r2SCAN gives tetragonal Sc₂PN (space group P4/mmm) (pressure: 4.5 GPa) a V/N of 14.8 Å^3/atom. HISS predicts that orthorhombic In₃Ga₂P₃As₂ (space group Imm2) has a theoretical minimum direct band gap of 1.637 eV. r2SCAN predicts that tetragonal BaPb₂SrO₄ (space group P4/mmm) has a directional harmonic mean hole mass ⟨1/mh*⟩⁻¹ of 0.175 m_e. MS2 gives tetragonal SnSi₆C (space group P4̄2m) (under biaxial strain of +2.4% in the (001) plane) a V/N of 19.0 Å^3/atom. rVV10 gives monoclinic H₂Sn₂SOI₂ (space group Cm) a lowest optical phonon frequency at Γ (imaginary shown as negative) of -38.01 1/cm. PET-OMAD-S (machine-learned potential) gives monoclinic LaGaSe₂ (space group P2₁) an E_form of -1.32 eV atom⁻¹. r2SCAN gives ZrPtCu2 (space group P4/mmm) a lowest optical phonon frequency at Γ (imaginary shown as negative) of 78.25 1/cm. r2SCANh predicts that trigonal Mg₃Be₃Se₄Te₂ (space group P3m1) (same cell size and shape as Cd₃Be₃Se₄Te₂) has a theoretical energy gap of 2.30 eV. r2SCAN predicts that cubic V₃CuN (space group Pm3̄m) (same cell size and shape as Co₃CuN) has an average distance from each atom to its closest neighbor of 2.016 Å and an average distance from the V site to its 2 nearest neighbors of 1.862 Å. HSE06 gives orthorhombic In₅GaP₅As (space group Pmm2) a theoretical minimum direct band gap of 1.224 eV. PBEsol gives Hg2MoWO8 (space group C2) a bulk modulus B0 of 72 GPa. mBEEF gives rhombohedral KRhF₆ (space group R3̄) a V/N of 15.8 Å^3/atom. r2SCAN+D3(BJ) gives rhombohedral CdZn₄S₂Te₃ (space group R3m) a theoretical minimum direct band gap of 0.921 eV. PET-MAD-S 1.6 (machine-learned potential) predicts that trigonal LaInSi₂ (space group P3̄m1) has a V/N of 24.0 Å^3/atom. HISS predicts that In3Al2P2Bi3 (space group R3m) (on the lattice of In3Al2P2Sb3) has a D(E) averaged from about 0.2 eV below to about 0.2 eV above EF of 0.029 states/eV per atom. MACE-MPA-0 (machine-learned potential) predicts that CsCl2 (space group I4/mmm) has a V/N of 42.9 Å^3/atom. HSE06 gives rhombohedral La₂InGaO₆ (space group R3̄) a lattice parameter a of 5.719 Å, a lattice parameter c of 13.62 Å, a theoretical density of 7.210 g/cc and an average distance from each atom to its closest neighbor of 2.078 Å. r2SCAN predicts that cubic InSnBi (space group F4̄3m) has a lowest optical phonon frequency at Γ (imaginary shown as negative) of 65.35 1/cm. HSE06 gives tetragonal K₂TeCl₄ (space group I4/mmm) an electron effective mass of 0.75 m_e. r2SCAN+SOC gives triclinic AlPS₂Se₂ (space group P1) an E_form of -0.59 eV atom⁻¹. TASK predicts that Te (space group R-3) (at 1 GPa) has a theoretical energy gap of 1.12 eV. In the lab, Te (P3121) at ambient pressure shows a band gap of 0.33 eV (0 K). r2SCAN predicts that cubic TiCu₂Zn (space group Fm3̄m) has an E_form of -0.19 eV atom⁻¹. PBEsol predicts that BaN6 (space group Fddd) has an ε(0) of 6.7. In experiments on BaN6 (P21/m), the static permittivity is 7.7. rVV10 gives rhombohedral carbonyl sulfide (COS) (space group R3m) (remark: without LO-TO splitting) a highest phonon wavenumber at q = 0 (without LO–TO splitting) of 1962 1/cm. Measurements on COS (R3m) find a highest zone-centre phonon of 2004 cm⁻¹ (film, 65 K, infrared transmission at normal incidence). r2SCAN predicts that rhombohedral Mg₅SSe₄ (space group R3m) has a theoretical minimum direct band gap of 3.339 eV. PBEsol predicts that Ca2PdPtN2 (space group Pmmm) (remark: doubtful) has a λe-ph of 0.115 and a conduction-electron mean free path at 300 K of 25.96 nm. SevenNet-0 (machine-learned potential) predicts that Hg5SSeTe3 (space group Cm) has a Debye temperature from elastic wave velocities of 109.0 K. HSE06 gives rhombohedral Sr₂BiSbO₆ (space group R3̄) (remark: without LO-TO splitting) a highest phonon wavenumber at q = 0 (without LO–TO splitting) of 700 1/cm. TM gives tetragonal Hf₄ZnCu (space group P4/mmm) an E_form of -0.16 eV atom⁻¹. r2SCAN predicts that trigonal Sr₂Ni₃ (space group P3̄m1) has an E_form of -0.05 eV atom⁻¹. PBEsol predicts that orthorhombic InGaAl₂N₄ (space group Amm2) (under biaxial strain of -0.5% in the (001) plane) has a strain energy per atom of 0.486 meV/atom and a mean in-plane normal stress in the tension-positive convention of -1.146 GPa. PBEsol predicts that RbLa2TlSe4 (space group P-6m2) has a lowest optical phonon frequency at Γ (imaginary shown as negative) of 32.48 1/cm, an average electronic part of the relative permittivity of 6.488, a mean long-wavelength refractive index of 2.547 and a double refraction (ne − no) of -0.209.